## Tl2ZnGeS4 (I-42m, tetragonal), constrained to the Tl2CdGeS4 lattice
r2SCAN meta-GGA results
remark: doubtful
average electronic part of the relative permittivity: 6.665
long-wavelength refractive index n_∞ averaged over polarisation directions: 2.582

## Nb6CN2 (P-31m, trigonal)
MS-PBEl results
near-Fermi-level density of states (DOS, window half-width ≈ 0.4 eV): 0.362 states/eV per atom
ΔE_mix vs. P-31m Nb2N and P-31m Nb2C: -8.591 meV atom⁻¹

## BiAsOS2 (Ima2, orthorhombic)
DSH results
calculated bandgap: 1.0 eV

## orthorhombic Sb2Se3, ε_biax = -3% in the (100) plane, all other strains zero
HSE06+D3 results
remark: without LO-TO splitting
maximum zone-center phonon frequency (no LO-TO splitting): 241 1/cm
experiment: unstrained Sb2Se3 (orthorhombic Pbnm, Pnma): highest zone-centre phonon 213.3 cm⁻¹ (single crystal, Raman spectroscopy)

## TaVIr2O8 (Immm, orthorhombic), -1% biaxial strain parallel to (001)
r2SCAN+rVV10 results
near-Fermi-level density of states (DOS, window half-width ≈ 0.4 eV): 0.302 states/eV per atom
DOS spin polarization near E_F: 23.54 %
largest single-site spin moment (m_max): 1.026 μ_B

## Mg6TeS5 (P31m)
HSE06 hybrid DFT results
calculated bandgap: 4.0 eV

## CsYS2 (P63/mmc)
WC results
remark: without LO-TO splitting
maximum zone-center phonon frequency (no LO-TO splitting): 308 1/cm

## CdZn3SiO6 (R3m, rhombohedral)
HSE06 hybrid DFT results
calculated direct gap E_g,dir: 1.922 eV
directional harmonic mean hole mass ⟨1/m_h*⟩⁻¹: 0.983 m_0

## Hf2MoCu (Fm-3m)
PET-OMAD-S (machine-learned potential) results
enthalpy of formation: -0.1 eV/atom

## CsYIn2I6 (R3, rhombohedral)
DFT (PBEsol) results
C33: 12.48 GPa
C44: 4.54 GPa
maximum zone-centre phonon frequency ω_max of the modelled cell: 154.8 1/cm
isotropic Poisson ratio (VRH): 0.428

## SrSnS2 (Cm, monoclinic)
HSEsol results
calculated bandgap: 0.8 eV

## Cd5Zn (P-6m2, hexagonal), constrained to the Mg5Zn lattice
HSE06 hybrid DFT results
near-Fermi-level density of states (DOS, window half-width ≈ 0.2 eV): 0.302 states/eV per atom

## Sr3PBr3 (Pm-3m, cubic)
TASK results
CBM effective mass: 0.44 m_0

## SrHfO3 (C2/m, monoclinic)
DFT (PBEsol) results
remark: without LO-TO splitting
maximum zone-center phonon frequency (no LO-TO splitting): 650 1/cm

## KRb3Pt2H4 (P-4m2), -2.4% uniaxial strain along [100], other dimensions held
r2SCAN+D3(BJ) results
average electronic part of the relative permittivity: 3.254
long-wavelength refractive index n_∞ averaged over polarisation directions: 1.804

## Ca2SeF2 (I4/mmm)
DFT (PBEsol) results
lowest q = 0 optical phonon frequency ν_opt (minus sign if imaginary): 95.40 1/cm
average electronic part of the relative permittivity: 4.477
orientation-averaged phonon thermal conductivity at room temperature: 5.327 W/mK
phonon thermal conductivity perpendicular to the c-axis at room temperature: 6.301 W/mK
lattice thermal conductivity in the c direction at room temperature: 3.380 W/mK
average κ_L at room temperature (isotopically pure): 5.408 W/mK